KCoO2 (P4/nmm, No. 129)
functional: HSE06 hybrid DFT
computed smallest direct gap: 3.27 eV

CaZn2P2 (P-3m1)
functional: HSE06 hybrid DFT
computed band gap Eg: 1.51 eV

MoSCl (F-43m, No. 216)
functional: HSE06+D3
mean atomic volume: 18.1 Å^3/atom

WSiO5 (P4/n)
functional: HSE06 hybrid DFT
computed band gap Eg: 4.81 eV

Nb3S7 (P-6, No. 174)
functional: GGA-PBE
density: 3.93 g/cm3
E_compound − E_competing phases: 145 meV atom⁻¹
E_coh per atom: 5.06 eV atom⁻¹
total DOS at the Fermi energy: 0.59 per eV per atom

BaLa5In2 (P4/mmm, No. 123)
functional: r2SCAN+rVV10
max. atomic moment: 0.19 μB
saturation magnetization: 0.03 T
Fermi-level spin polarization magnitude: 1 %
ferromagnetic stabilization energy relative to the lowest competing magnetic order: 7 meV per magnetic atom

wolframite-type zinc tungstate
functional: r2SCAN meta-GGA
mean atomic volume: 10.9 Å^3/atom
experimental value: volume 11.07 Å³/atom (293 K, diffraction)

RaAuAs (Cmcm, No. 63)
functional: r2SCAN+rVV10
computed band gap Eg: 0.13 eV

H in the Cu matrix with 100 ppm Mo solute at a temperature of 240 °C
functional: PBE with harmonic transition-state theory and trapping
log10 permeability (mol/m/s/Pa^0.5): -14.76

Na3PtAu11Pb3 (P3m1), (0001) surface
functional: r2SCAN meta-GGA
E_surf: 0.57 J m⁻²

HfTaAl4 (P6_3mc, No. 186)
functional: r2SCAN meta-GGA
total magnetic moment per atom: 0.00 Bohr magnetons per atom

LaLuCu2 (Fm-3m)
functional: a learned potential, which relaxed it where DFT didn't
MLIP equilibrium volume V0: 21.79 Å^3/atom
formation energy of the structure optimised solely with a machine-learnt potential: -0.154 eV atom⁻¹
energy above hull after MLIP-only relaxation: 48 meV atom⁻¹

Cd(HF)(AsF6)2 (P2_1/c, No. 14)
functional: PBE0
total magnetic moment per atom: 0.00 Bohr magnetons per atom

PaIr3B2 (P6/mmm, No. 191)
functional: r2SCAN meta-GGA
remark: the magnetic order is undecided
ferromagnetic stabilization energy relative to the lowest competing magnetic order: -6 meV per magnetic atom

Ni3Pd/Ni(111) under +2% strain at 170 °C
functional: VASP (RPBE)
min. ΔEex with the 2nd layer: 0.56 eV
adsorption energy of CO: -1.38 eV
vibrational frequency of the C–O stretch of CO on the atop site: 2037 cm-1
fractional surface coverage (θ) of CO: 0.49 ML

CsBaSb (Pnma, No. 62)
functional: r2SCAN+rVV10
mean atomic volume: 47.2 Å^3/atom

Y2MgNi2 (P4/mbm), (101) surface, no spin
functional: r2SCAN meta-GGA
E_surf: 1.34 J m⁻²

AlSb (dopant: Zn, doping density: 10^19.15/cm³, growth: 700 °C at anion share 0.8)
functional: VASP (PBEsol with hybrid band edges)
log10 p (cm^-3): 19.15
acceptor binding energy: 0.0335 eV
chemical-potential supersaturation: -0.233 eV

H–Si(O)(O)–O–Si(CH2)–CH3 dimer under +0.5% strain
functional: VASP (PBE, half hole)
O 1s core-level shift: -0.20 eV
Si 2p binding energy shift of the right atom: 1.29 eV

BaCo2GeSi (I4mm, No. 107), (001) surface, different surface termination, without spin polarization
functional: r2SCAN meta-GGA
E_surf: 1.04 J m⁻²

Pt2AuGa (P2/m, No. 10), (001) surface
functional: r2SCAN meta-GGA
E_surf: 1.04 J m⁻²

Cd(NH3)2I2 (Imma, No. 74)
functional: r2SCAN+rVV10
total magnetic moment per atom: 0.00 Bohr magnetons per atom

RaBeSe2 (C2/c, No. 15)
functional: HSE06 hybrid DFT
computed band gap Eg: 3.19 eV

germanium difluoride (P2_12_12_1, No. 19)
functional: r2SCAN+rVV10
E_form: -2.20 eV atom⁻¹
experimental value: formation enthalpy -157.35 kcal/mol, or -2.2745 eV/atom (298 K)

Ag3Cd2 (P-3m1, No. 164), face: (0 0 1)
functional: r2SCAN, with faces that PET-OMat relaxed and DFT didn't
nanoparticle formation energy at a size of 5 nm, from slabs relaxed only with a machine-learned interatomic potential: 0.062 eV atom⁻¹

LiBe3AlO5 (P3m1, No. 156)
functional: r2SCAN meta-GGA
E_form: -2.95 eV atom⁻¹

Zr in a dilute Al–Zr alloy at 520 °C and +0.5 GPa
functional: VASP (PBE)
remark: positive pressure is hydrostatic tension
solute–vacancy exchange barrier: 1.02 eV
attempt frequency: 5.18 THz
Q (impurity diffusion): 1.73 eV
common logarithm of the diffusion constant of the solute in cm²/sec: -12.61

LaPd2In (P63/mmc), (10-13) surface
functional: r2SCAN meta-GGA
E_surf: 1.02 J m⁻²

Ca/H/2-layer ZnS/GaP(110) heterostructure
functional: GGA-PBEsol
midgap state density (log10): 12.85 per eV and cm²
ideal work of adhesion: 1.45 J m⁻²

LaThN2 (P6_3/mmc, No. 194), (10-12) surface
functional: r2SCAN meta-GGA
E_surf: 1.09 J m⁻²

ScAlCO (R-3m, No. 166)
functional: HSE06 hybrid DFT
computed band gap Eg: 0.33 eV

Mn4Rh7Ge6 (Im-3m, No. 229)
functional: r2SCAN meta-GGA
density: 8.96 g/cm3
E_compound − E_competing phases: 71 meV atom⁻¹
E_coh per atom: 4.85 eV atom⁻¹
total DOS at the Fermi energy: 0.36 per eV per atom